crystal  symmetry  system  theory  remark  result  observed
SiGe7  P3m1  -  DFT-PBE  -  formation energy 0.02 eV per atom  -
LaBiFe2O6  R3, #146  biaxial ε_∥ = -0.8%, (0001) plane  hybrid DFT (HSE06)  -  calculated energy band gap 2.39 eV  unstrained LaBiFe2O6 (orthorhombic perovskite, Pnma): band gap 2.17 eV (ceramic, UV-Vis-NIR diffuse reflectance)
BaCdPb2  Amm2, #38  in the BaCdSn2 lattice  DFT-PBEsol  -  DOS near E_F (about ±0.2 eV) 0.429 states/eV per atom; average band velocity magnitude at E_F 6.059 10⁵ m/s  -
GeSi9C2  P3m1, #156  -  DFT-PBE  -  unit-cell parameter a 3.648 angstrom; c-axis lattice parameter 18.32 angstrom; crystallographic density D_x 2.747 g/cm^3; mean nearest-neighbor separation 2.162 angstrom; shortest Ge–neighbor distance in the first coordination shell 2.331 angstrom; longest Ge bond length in the first coordination shell 2.412 angstrom  -
PtInAl  F-43m, #216  -  DFT (r2SCAN)  -  volume 19.7 Å³ per atom  -
hcp Pt  P63/mmc, #194  -  DFT (r2SCAN)  doubtful  DOS(E_F) 1.408 states/eV per atom  -
B8 FeO  P63/mmc, #194  -  DFT-PBE  -  DOS near E_F (about ±0.2 eV) 0.802 states/eV per atom; average band velocity magnitude at E_F 1.857 10⁵ m/s; maximum site-projected spin moment 3.195 μ_B  FeO (Fm-3m): ordered moment 4.03 μB (for Fe, for the composition Fe₀.₉₉O, at 8 K, by neutron diffraction, on a powder)
Mn3Ni4ZnO12  Im-3, #204  -  PBE+U  -  volume 9.8 Å³ per atom  -
PtReSe4  P3m1, #156  external pressure of 1.5 GPa  DFT (LDA)  -  net magnetization 0.15 μB/atom  -
orthorhombic LaYO3  -  Pnma symmetry before optimization  LAK  doubtful: it includes the strain energy of another functional's geometry  formation energy -3.86 eV per atom  -
RuMoSi4  Cmme  -  MACE-MPA-0 (machine-learned potential)  -  Hill shear modulus 106.3 GPa; VRH Young's modulus 272.8 GPa; isotropic Poisson ratio (VRH) 0.282; longitudinal sound velocity v_l (polycrystalline) 7.330 km s⁻¹; v_t (polycrystal) 4.036 km s⁻¹; Debye temperature from elastic constants 567.9 K  -
SnSi7C8  Pm, #6  +6.75% shear deformation between [010] and [001]  DFT-PBE  -  static dielectric constant ε_0 11.2  -
Co4Ti3Al  Im-3m, #229  -  DFT-PBEsol  -  crystallographic density D_x 6.814 g/cm^3; mean nearest-neighbor separation 2.524 angstrom; unit-cell parameter a 5.829 angstrom; average distance from the Co site to its 8 nearest neighbors 2.524 angstrom  -
CaIn2Si2  P4mm, #99  -  DFT-PBEsol  doubtful  DOS near E_F (about ±0.2 eV) 0.163 states/eV per atom  -
Mg2PBr  P-6m2  +4.5% shear strain between [1-100] and [11-20]  GLLB-SC  doubtful  directionally averaged hole effective mass (harmonic mean) 0.957 mₑ  -
AlBN2  Amm2, #38  -  rev-vdW-DF2  -  unit cell dimension b 2.785 angstrom; c-axis lattice parameter 15.08 angstrom; crystallographic density D_x 2.787 g/cm^3; mean nearest-neighbor separation 1.572 angstrom; shortest N–neighbor distance in the first coordination shell 1.424 angstrom; longest N bond length in the first coordination shell 1.705 angstrom  -
InGa3N4  Pm  +2% uniaxial strain along [010]  HSE06@PBE  -  calculated direct gap E_g,dir 1.952 eV  InGa3N4 (alloy, P63mc): band gap 2.55 eV (film, 105 nm, 295 K, optical transmission)
In5Al3P8  R3m, #160  R3m site ordering, fraction of unlike pairs = 38%  GFN1-xTB (tight binding)  -  configurational energy relative to the ordered R3m structure containing 25% unlike pairs -47.28 meV/atom  -
Fe2PtNi9  Cmmm  -  DFT (LDA)  -  DOS near E_F (about ±0.4 eV) 1.181 states/eV per atom; spin polarization ratio near the Fermi energy -41.77 %; maximum site-projected spin moment 2.735 μ_B  -
Ga2BiSe4  P4/nnc, #126  -  DFT-PBEsol  -  effective mass of electrons 0.28 mₑ  -
Sc2InGaN4  P21/m  -2.4% biaxial strain in the (001) plane, other dimensions held  DFT-PBEsol  doubtful  strain energy per atom 21.32 meV/atom  -
InTe  P63/mmc, #194  -  DFT (LDA)  -  bulk modulus 50 GPa  InTe (I4/mcm): bulk modulus 28.7 GPa (high-pressure diffraction)
TaNb2C3  P-6m2, #187  biaxial ε_∥ = +2.4%, (0001) plane  DFT-PBEsol  -  DOS near E_F (about ±0.4 eV) 0.439 states/eV per atom; strain energy per atom 25.35 meV/atom; average in-plane stress (σ_xx + σ_yy)/2 (tensile > 0) 12.37 GPa  -
Ti2BSn  P63/mmc  -  RPBE  -  DOS near E_F (about ±0.2 eV) 0.352 states/eV per atom  -
SnGeSi2O8  Cmmm  +1.6% biaxial strain in the (001) plane, other dimensions held  DFT-PBE  -  directionally averaged hole effective mass (harmonic mean) 1.443 mₑ; strain energy per atom 6.430 meV/atom; average in-plane stress (σ_xx + σ_yy)/2 (tensile > 0) 6.759 GPa  -
trigonal Te  P3221  -  PBE+D3(BJ)  -  volume 32.0 Å³ per atom  volume 33.99 Å³/atom (diffraction)
GaAlPSb  Pmm2  -1% biaxial strain in the (010) plane  DFT-PBEsol  -  unit-cell parameter a 4.048 angstrom; unit cell dimension b 4.120 angstrom; c-axis lattice parameter 5.744 angstrom; crystallographic density D_x 4.324 g/cm^3; mean nearest-neighbor separation 2.452 angstrom; shortest Sb–neighbor distance in the first coordination shell 2.588 angstrom  -
BaSi  Cmcm, #63  -  SevenNet-l3i5 (machine-learned potential)  -  volume 32.0 Å³ per atom  volume 30.97 Å³/atom (diffraction)
Cd3Zn  Pm-3m  -  PW91  doubtful  average band velocity magnitude at E_F 12.87 10⁵ m/s  -
Ge2O3H2  R-3, #148  -  r²SCAN+D3(BJ)  -  crystallographic density D_x 3.579 g/cm^3; mean nearest-neighbor separation 1.611 angstrom; unit-cell parameter a 9.005 angstrom; c-axis lattice parameter 15.48 angstrom; average distance from the Ge site to its 4 nearest neighbors 1.695 angstrom  -
CdZnC2S6  R-3  -  HSE06@PBE  -  calculated direct gap E_g,dir 2.040 eV  -
wurtzite CuCl  P63mc, #186  biaxial ε_∥ = -1.5%, (0001) plane  GFN1-xTB (tight binding)  -  strain energy per atom 2.119 meV/atom; average in-plane stress (σ_xx + σ_yy)/2 (tensile > 0) -1.076 GPa  -